HSE06+D3 run on Bi4As2S3 (Pnma) finished: computed bandgap = 0.53 eV
the learned potential PET-MAD, at its own relaxed structure and not DFT's run on Zr3N4 (Pmmm) finished: volume after relaxation with a machine learning potential = 13.39 A^3/atom, ML-potential energy of formation for structures optimised with the same potential = -1.686 eV atom⁻¹, ΔE_MLIP vs. competing phases (all phases MLIP-relaxed) = 138 meV per atom [observed: Zr3N4 (I-43d): volume = 10.94 Å³/atom (diffraction)]